{"compound": "Zn4P6ON12", "space_group": "I-43m", "method": "DFT-HSE06", "calculated bandgap [eV]": 4.6}
{"compound": "tetragonal PbSnF8", "space_group": "I-4, #82", "method": "DFT-HSE06", "calculated bandgap [eV]": 4.3}
{"compound": "monoclinic RbKWO4", "space_group": "C2/m, #12", "method": "DFT-HSE06", "calculated bandgap [eV]": 6.2}
{"compound": "tetragonal CdBeF4", "space_group": "I4_1/amd, #141", "method": "DFT-HSE06", "calculated bandgap [eV]": 7.4}
{"compound": "triclinic RuSb2Te", "space_group": "P-1, #2", "method": "DFT-HSE06", "calculated bandgap [eV]": 0.6, "experimental value": "RuSb2Te (skutterudite, Im-3): band gap = 1.2 eV"}
{"compound": "tetragonal ordered AgI0.5Br0.5", "space_group": "I4_1/amd, #141", "method": "DFT-HSE06", "calculated bandgap [eV]": 1.9}
{"compound": "rhombohedral ordered ZnTe0.2Se0.8", "space_group": "R3m, #160", "method": "r2SCAN+rVV10", "calculated bandgap [eV]": 1.0}
{"compound": "LaAcMg4", "space_group": "F-43m", "method": "DFT-r2SCAN", "calculated bandgap [eV]": 0.0}
{"compound": "monoclinic KHgSbS3", "space_group": "C2/c, #15", "method": "DFT-HSE06", "calculated bandgap [eV]": 2.6}
{"compound": "tetragonal Zr2Bi", "space_group": "I4/mmm, #139", "method": "r2SCAN+rVV10", "calculated bandgap [eV]": 0.0}
{"compound": "trigonal MgBe2N2", "space_group": "P-3m1, #164", "method": "DFT-HSE06", "calculated bandgap [eV]": 5.4}
{"compound": "rock-salt barium selenide", "space_group": "Fm-3m, #225", "method": "DD-r2SCANH with spin-orbit coupling", "calculated bandgap [eV]": 3.4, "experimental value": "band gap = 3.42 eV (NaCl type, single crystal, 2 K, indirect, X conduction band to Gamma valence band)"}
{"compound": "orthorhombic PbHfSi2O8", "space_group": "Pmma, #51", "method": "DD-r2SCANH with spin-orbit coupling", "calculated bandgap [eV]": 4.1}
{"compound": "monoclinic K2TiS3", "space_group": "C2/c, #15", "method": "DFT-HSE06", "calculated bandgap [eV]": 2.1}
{"compound": "monoclinic Ni2IrZn2", "space_group": "C2/m, #12", "method": "DFT-r2SCAN", "calculated bandgap [eV]": 0.0}
{"compound": "hexagonal close-packed osmium", "system": "no spin", "method": "DFT-r2SCAN", "calculated bandgap [eV]": 0.0, "experimental value": "Os (P63/mmc): band gap = 0 eV (a metal, no gap)"}
{"compound": "hexagonal GdBrCl", "space_group": "P6_3mc, #186", "method": "r2SCAN+rVV10", "calculated bandgap [eV]": 0.9}
{"compound": "orthorhombic dicalcium germanide", "space_group": "Pnma, #62", "method": "DFT-HSE06", "calculated bandgap [eV]": 0.7}
{"compound": "MoAl5", "space_group": "R-3c", "method": "DFT-r2SCAN", "calculated bandgap [eV]": 0.0}
{"compound": "rhombohedral Ba11Te3S6F4", "space_group": "R-3m, #166", "method": "DFT-HSE06", "calculated bandgap [eV]": 2.0}
{"compound": "rhombohedral KRhS2", "space_group": "R-3m, #166", "method": "DFT-HSE06", "calculated bandgap [eV]": 2.2}
{"compound": "trigonal HfSn2S6", "space_group": "P-3m1, #164", "method": "DFT-HSE06", "calculated bandgap [eV]": 2.0}
{"compound": "pyroxene CaZnGe2O6", "method": "DD-RSH-CAM with spin-orbit coupling", "calculated bandgap [eV]": 6.3}
{"compound": "AcI2", "space_group": "P-3m1", "method": "r2SCAN+rVV10", "calculated bandgap [eV]": 0.0}